V₂MoO₈ (Cmm2), -1% strain applied along the [001] axis; DFT (PBEsol); average volume per atom 12.8 A^3/atom; vs experimental value: unstrained V2MoO8 (Cmm2): volume 13.18 Å³/atom (diffraction)
TaS₂ (tantalum disulphide) (R3̄m), (0001) in-plane biaxial strain of -2.4%; r2SCAN+rVV10; density of electronic states g(E) within roughly 0.2 eV on either side of the Fermi level 0.438 states/eV per atom; average vF 5.828 10⁵ m/s; strain energy Es 15.80 meV per atom; average in-plane stress (σxx + σyy)/2 (tensile > 0) -5.444 GPa
SrMgCu₂Ag₂ (P3̄m1); r2SCAN+SOC; ΔEf -0.08 eV atom⁻¹
Cu₂In₄SbAsTe₄ (C222); mBEEF; ΔEf -0.32 eV atom⁻¹
TiNbGe₂Si₂ (C2); DFT (r2SCAN); average volume per atom 15.1 A^3/atom
BaLaPd₆Au₄ (Immm); DFT (PBEsol); crystal density 12.18 g/cm^3; mean distance to the closest neighbouring atom 2.783 Å; a 5.505 Å; unit cell dimension b 8.845 Å; lattice parameter c 9.537 Å; mean distance between the barium site and the 18 closest atoms 3.424 Å
C₂BrNO (P1̄), under 4.5 GPa pressure; r2SCAN+rVV10; computed direct band gap 2.694 eV
C₆H₄ClNO₂ (P1), under 1 GPa pressure; r2SCAN+D3(BJ); longest N bond length in the first coordination shell 1.338 Å; ΔV/V0 -6.047 %